Simulation summary

compound; space group; system; functional; remark; result; lab value
GaIn3P4; No. 25; -; HSE06@PBE; -; theoretical bandgap energy 1.56 eV; In0.75Ga0.25P (P63mc): band gap = 1.6 eV (nanostructure, 10 K, photoluminescence assigned to band-to-band emission)
HgMgS2; P3m1; -1% uniaxial strain along [0001]; PBE; doubtful; "one-third of the trace of the high-frequency dielectric tensor 6.619; static refractive index n(0) averaged over directions 2.573"; -